Simulation summary

As measured, Al3Ti (I4/mmm) has a Poisson's ratio of 0.196 (ultrasonic pulse echo) and a Debye temperature of 681 K (single crystal, 295 K, from elastic constants, ultrasonic velocities). With PBEsol, we obtain for L12 Al<sub>3</sub>Ti (Pm-3m) a ν (Hill average) of 0.227, a longitudinal wave velocity of the polycrystalline aggregate of 7.808 km/s, an isotropic aggregate V<sub>S</sub> of 4.638 km/s and a Debye temperature (elastic) of 614.7 K.
With LDA, we obtain for rock salt CdTe (Fm-3m) (under biaxial strain of +1% in the (001) plane) (remark: doubtful) a density of states at the Fermi level of 0.512 states/eV per atom.